Simulation summary

V8CrMo3 (space group C2/m), +1.5% biaxial strain in the (100) plane by PET-MAD-S 1.6 (machine-learned potential) → volume 14.1 Å³ per atom
Mn$_6$CAs$_2$ (space group P$\bar{3}$1m), P = 10 GPa by rev-vdW-DF2+SOC → DOS near E$_F$ (about ±0.2 eV) 1.227 states/eV per atom, max. atomic spin moment m$_s$ 0.122 Bohr magnetons, highest atom-resolved orbital moment m$_L$ in absolute value 0.003 Bohr magnetons
C$_7$H$_8$N$_4$S (space group P2$_1$), (001)-plane biaxial strain: -1% by rVV10 → volume 9.8 Å³ per atom [experiment: unstrained C7H8N4S (P21): volume 10.49 Å³/atom (296 K, diffraction)]
Tl2HCl (space group P4/mmm) by PET-OMAD-S (machine-learned potential) → volume 27.3 Å³ per atom
La5ZnPb3 (space group P63/mcm) by HSE12 → calculated band gap E$_g$ 0.00 eV
TiMo2TaSi4 (space group Pmm2), +1.2% biaxial strain in the (100) plane by GGA-PBEsol (remark: doubtful) → DOS near E$_F$ (about ±0.2 eV) 0.459 states/eV per atom, strain-induced change in total energy 3.649 meV per atom
MgSnS$_3$ (space group C2/c) by r²SCAN → density 3.465 g/cm³, average nearest-neighbor distance ⟨d$_{NN}$⟩ 2.415 Å, a 12.38 Å, lattice constant b 11.41 Å, cell parameter along the c axis 6.624 Å, β angle of the conventional unit cell 101.5 deg
Ca$_2$WInO$_6$ (space group Fm$\bar{3}$m) by GGA-PBEsol (remark: without LO-TO splitting) → highest optical phonon frequency at Γ 882 cm^-1
Mn$_2$Cl$_2$BrI (space group Cm), up-up-down spin configuration by optB86b-vdW+U → magnetic moment per atom 0.56 μB/atom
XeF$_3$ (space group P2$_1$/c) by r²SCAN+D3(BJ) → a 6.409 Å, lattice constant b 7.328 Å, cell parameter along the c axis 6.248 Å, density 4.267 g/cm³, average nearest-neighbor distance ⟨d$_{NN}$⟩ 1.982 Å, β angle of the conventional unit cell 92.81 deg
Sc$_5$PdSn$_4$ (space group P4/mmm) by HSE06 (remark: doubtful: it includes the strain energy of another functional's geometry) → formation energy -0.66 eV atom⁻¹
Hf$_4$TiTa (space group Amm2) by WC (remark: doubtful: it includes the strain energy of another functional's geometry) → formation energy 0.16 eV atom⁻¹
La3Sn4Ge2 (space group C2/m), on the lattice of La3Al4Ge2 by LDA → calculated band gap E$_g$ 0.00 eV
Al$_3$Ga$_3$P$_2$As$_4$ (space group P3m1) by r²SCAN → formation energy -0.57 eV atom⁻¹
tetradymite-type Bi$_2$Se$_2$Te by BEEF-vdW → strong-absorption onset (α = 10 μm⁻¹) 1.326 eV, reflectivity at 589 nm 59.04 %, refractive index n (λ = 589 nm) 5.378, k (589 nm) 3.442, refractive index n (λ = 193 nm) 0.930, k (193 nm) 1.059
Pb$_2$Se$_3$ (space group R$\bar{3}$c), (0001)-plane biaxial strain: -1% by HSE06 → calculated band gap E$_g$ 0.00 eV
NbNiSi$_3$ (space group Cmmm), ε_[001] = +0.8%, uniaxial by HSE06 → volume 14.1 Å³ per atom
TaWCo9Cu (space group R3m) by GGA-PBEsol → single-crystal elastic constant C13 153.3 GPa, single-crystal elastic constant C33 457.2 GPa, single-crystal elastic constant C44 96.50 GPa, max. atomic spin moment m$_s$ 1.292 Bohr magnetons, VRH Poisson's ratio 0.311, speed of sound (longitudinal, polycrystalline) 5.844 km s⁻¹
Hf$_3$GeO (space group Cmcm) by PET-OMAD-S (machine-learned potential) → volume 15.7 Å³ per atom
ZrNbO$_4$ (space group I$\bar{4}$m2) by SevenNet-l3i5 (machine-learned potential) (remark: without LO-TO splitting) → highest optical phonon frequency at Γ 502 cm^-1
beta′-molybdenum trioxide, P = 4.5 GPa by HSE12 → calculated band gap E$_g$ 3.49 eV [experiment: MoO3 (orthorhombic alpha-MoO3, Pnma) at ambient pressure: band gap 3.2 eV]
MgZn$_4$Se$_4$Te (space group Imm2), (001)-plane biaxial strain: -3.6% by HSE06 → calculated band gap E$_g$ 2.10 eV
Ca$_2$Zn$_5$Al$_2$ (space group P4/mmm), constrained to the Ca$_2$Ag$_5$Al$_2$ lattice by r²SCAN → average nearest-neighbor distance ⟨d$_{NN}$⟩ 2.751 Å, avg. 1NN shell distance (Zn site) 2.898 Å
nickel oxide (space group R$\bar{3}$m), ε_[1$\bar{1}$00] = -0.75%, uniaxial by PBEsol+SOC → max. atomic spin moment m$_s$ 1.259 Bohr magnetons, highest atom-resolved orbital moment m$_L$ in absolute value 0.121 Bohr magnetons [experiment: unstrained NiO (rhombohedral, R-3m): ordered moment 2 μB (for Ni, neutron diffraction)]
Ti$_3$MoCu$_3$ (space group R3m), P = 4.5 GPa by r²SCAN → volume 14.3 Å³ per atom
HfMn$_3$Ga$_8$ (space group P3m1) by SevenNet-l3i5 (machine-learned potential) → volume 16.4 Å³ per atom
La6Zn4CdSi (space group Cmmm) by GGA-PBEsol → lowest optical phonon frequency at Γ (imaginary shown as negative) 23.06 cm^-1
Ga$_3$AlSe$_2$S$_2$ (space group P3m1), ε_[1$\bar{1}$00] = +1.2%, uniaxial by rev-vdW-DF2 → m$_h$* (harmonic average over directions) 0.355 mₑ, strain-induced change in total energy 0.865 meV per atom, σ (uniaxial, tension positive) 1.084 GPa
WMo$_2$Ni$_2$ (space group I4mm), ε_[001] = -0.8%, uniaxial by EAM (force field) (remark: doubtful: it relaxed to a cell whose proportions differ from the given one's by over 8%) → strain-induced change in total energy 0.496 meV per atom, σ (uniaxial, tension positive) -1.411 GPa
Ba2TlNbO6 (space group I4/m) by r²SCANh → calculated direct band gap 3.646 eV
NpIn$_3$ (space group Pm$\bar{3}$m) by r²SCAN → volume 24.8 Å³ per atom
tantalum monosulfide (space group P6$_3$/mmc) by GGA-PBEsol → volume 15.0 Å³ per atom